Computed values

crystal  symmetry  system  functional  remark  result  observed
BiInSb2S6  Cm  pressurized to 8 GPa  rVV10  without LO-TO splitting  ω_max(Γ) 307 1/cm  -
ScAuCu  Cmcm  lattice fixed to that of ScNiCu  BLYP  -  N(E) within ~0.2 eV of EF 0.499 states/eV per atom  -
NbPdGa  P63/mmc  -  HSE06  -  average volume per atom 15.6 Å³ per atom  -
ordered Zr0.5Ti0.25Hf0.25N  P3m1  -  PET-OMat-S (machine-learned potential)  -  Voigt–Reuss–Hill shear modulus 130.9 GPa; Young's modulus E in the Hill approximation 331.0 GPa; elastic constant C11 442.9 GPa; elastic constant C12 143.1 GPa; elastic constant C13 111.9 GPa; elastic constant C33 487.2 GPa  -
β-selenium dioxide  Pmc21  +1.6% equibiaxial strain in (001)  HSE06+D3(BJ)  -  min. optical phonon freq. at Γ (imag. as negative) 36.76 1/cm  -
Sc4SiO8  C2/m  -  r²SCAN  -  min. optical phonon freq. at Γ (imag. as negative) -208.5 1/cm; mean clamped-ion dielectric constant 4.053; zero-frequency electronic refractive index (directional average) 2.013  -
Se  P3121  -  PET-OMat-S+D3(BJ) (machine-learned potential)  -  average volume per atom 25.3 Å³ per atom  volume = 26.10 Å³/atom (diffraction)
MgCd3Zn2Se6  P3m1  -  HSEsol  -  theoretical direct gap Eg,dir 1.705 eV  -
Sn2Pb2S3Se  Cm  -  r²SCAN  -  average volume per atom 26.6 Å³ per atom  -
GaAl2P2As  I-4m2  -  GGA-PBEsol  -  bulk modulus B 81 GPa  -
W5Cu  P4/mmm  -  MACE-MPA-0 (machine-learned potential)  -  average volume per atom 15.4 Å³ per atom  -
CdGaAsS  R3m  -  WC  -  ΔEf -0.49 eV atom⁻¹  -
MgPtNiAl  F-43m  -  HISS  -  theoretical energy band gap 0.00 eV  -
Rb2PtBr6  Fm-3m  on the lattice of Rb2PtCl6  GGA-PBEsol  -  theoretical direct gap Eg,dir 0.713 eV  -
Co2Al2PbSi  Imma  -  rev-vdW-DF2  -  net spin moment 0.16 μB/atom  -
Rh2ZnAl  P4/mmm  -  r²SCAN  -  resistivity ρ at 300 K 3.4 uOhm cm  -